Calculated properties

With PBE+U, we obtain for PdGdSi3 (space group P2/m, No. 10) a formation energy of -0.63 eV per atom.
Calculations on ZrHfCN (space group P3m1, No. 156) (uniaxial strain ε = +1.2% along [1-100]) with DFT (r2SCAN) yield a volume of 12.4 Å³ per atom.
With EAM (force field), we obtain for AlFeCo2 (space group Cmcm, No. 63) a bulk modulus of 142 GPa.
Measurements on NiSi (Pnma) find a volume of 12.09 Å³/atom (diffraction). Calculations on nickel monosilicide (space group F-43m, No. 216) with MACE-MPA-0 (machine-learned potential) yield a volume of 17.1 Å³ per atom.
With DFT (LDA), we obtain for In2PAs (space group P3m1) a lattice constant a of 4.190 Å, a lattice constant c of 20.55 Å, a density of 5.350 g/cm³ and a mean distance to the nearest neighbour of 2.554 Å.
With DFT (PBEsol), we obtain for cubic perovskite rubidium niobate (at the lattice parameters of KNbO3) a Poisson's ratio (Hill average) of 0.244, a longitudinal speed of sound in a polycrystal of 8.119 km/s, a transverse speed of sound in a polycrystal of 4.721 km/s and an elastic Debye temperature of 669.0 K.
With DFT (PBE), we obtain for Au5Ga (space group R32) a formation energy of -0.07 eV per atom.
With DFT (PBE), we obtain for TiCuAl2 (space group Imm2) (+1.5% uniaxial strain along [010]) a longest distance from Cu to its first shell of neighbours of 2.930 Å.
Calculations on sodium zinc fluoride (space group Pnma, No. 62) with DFT (r2SCAN) yield a theoretical band gap of 4.61 eV.
Calculations on LiY6In (space group P-6m2, No. 187) with DFT (PBE) yield an elastic constant C33 of 67.11 GPa and an elastic constant C44 of 21.40 GPa.
Calculations on Mn3Ni3AsP2 (space group P-62m) with PET-OMat-S (machine-learned potential) (remark: not the ground state) yield an elastic constant C44 of 64.53 GPa.
Calculations on CrMoN2 (space group Pmm2) with MACE-MPA-0 (machine-learned potential) yield a shear modulus (Hill average) of 164.0 GPa and a Young's modulus (Hill average) of 424.8 GPa.
Calculations on Sr3In3Si2TaO14 (space group P321, No. 150) with hybrid DFT (HSE06) yield a theoretical band gap of 4.68 eV.
Calculations on Mo2GaLiO8 (space group P-1, No. 2) ((010) plane strained biaxially by -3.6%) with DFT (r2SCAN) yield an energy relative to the unstrained cell of 11.06 meV/atom and a mean in-plane stress, positive in tension of -3.664 GPa.
Calculations on a 2D sheet of MoW2S6 (in-plane strain: -1%, biaxial) with rVV10 yield an electron affinity of 3.96 eV.
With PBE+D4, we obtain for ordered Mg0.5Zn0.5Se (space group R3m, No. 160) an elastic constant C13 of 34.73 GPa, an elastic constant C33 of 92.55 GPa and an elastic constant C44 of 15.07 GPa.